We ran PET-OMAD-S (machine-learned potential) on wurtzite SiGe (-3% [112̄0] uniaxial strain) (remark: without LO-TO splitting) and found that its highest optical phonon frequency at Γ is 408 1/cm. Experiment gives Si0.5Ge0.5 (diamond-type random alloy, Fd-3m) a highest zone-centre phonon of 490 cm⁻¹ (film, 300 K, Raman scattering).